Task: estimate the PET-OMat-S (machine-learned potential) result for AlZn$_2$Au (space group I-4m2, #119).
Answer: ΔE$_f$ -0.1 eV atom⁻¹

Task: estimate the PBEsol result for Hf2ZrTiN4 (space group P-6m2).
Answer: density of states within about 0.2 eV of the Fermi energy 0.276 states/eV per atom, Hill-averaged shear modulus G$_H$ 160.5 GPa, Hill-averaged Young's modulus 402.7 GPa, elastic modulus C$_{11}$ 528.1 GPa, elastic modulus C$_{12}$ 148.8 GPa and elastic modulus C$_{13}$ 132.3 GPa

Q: What does PBEsol give for Al$_2$GaIn$_2$N$_5$ (space group R3m, #160)?
A: The lowest Γ-point phonon frequency excluding acoustic modes (imaginary reported as negative) is 59.63 cm⁻¹.

When BaZrO3 (cubic perovskite, Pm-3m) is measured, the formation enthalpy is -1779 kJ/mol (powder, 298.15 K, bomb calorimetry).
Q: What does HSE06 give for BaZrO3 (space group P63/mmc)?
A: The ΔE$_f$ is -3.4 eV atom⁻¹.

Task: estimate the r2SCAN result for HgCd$_3$STe$_3$ (space group P3m1, #156) (uniaxially strained by -1.5% along [11-20], zero transverse strain).
Answer: energy relative to the unstrained structure 1.454 meV/atom and uniaxial normal stress (compression negative) -0.959 GPa

Q: What does r2SCAN give for TiYO (space group P4/nmm, #129)?
A: The a-axis length is 3.414 Å, the lattice parameter c is 7.924 Å, the mass per unit volume is 5.494 g/cm3 and the nearest-neighbor distance averaged over all atoms is 2.346 Å.

Task: estimate the r2SCAN result for Hf$_2$Mg$_2$AsP$_3$ (space group Pm, #6).
Answer: density of states within about 0.2 eV of the Fermi energy 0.130 states/eV per atom

Task: estimate the r2SCAN result for BaGeAs$_2$O$_8$ (space group C2/m, #12) (ε$_{biax}$ = -3% in the (001) plane).
Answer: lowest Γ-point phonon frequency excluding acoustic modes (imaginary reported as negative) 79.69 cm⁻¹, mean clamped-ion dielectric constant 3.144 and polarization-averaged long-wavelength refractive index 1.773

Q: What does r2SCAN give for Rh3Ir (space group Pm-3m) (+1.5% uniaxial strain along [001]) (remark: without LO-TO splitting)?
A: The ω$_{max}$(Γ) is 225 cm⁻¹.

Task: estimate the PBEsol result for AuSr$_2$As (space group R-3m, #166).
Answer: lowest Γ-point phonon frequency excluding acoustic modes (imaginary reported as negative) 62.07 cm⁻¹

Task: estimate the HSE06 result for MgRh$_2$Li (space group Fm-3m, #225).
Answer: volume 14 Å^3/atom

Task: estimate the OFR2 result for In$_4$AsP$_3$ (space group Pm-3m, #221) (uniaxial strain ∥ [110]: +2%).
Answer: density of states within about 0.2 eV of the Fermi energy 0.576 states/eV per atom, energy relative to the unstrained structure 2.047 meV/atom and uniaxial normal stress (compression negative) 1.683 GPa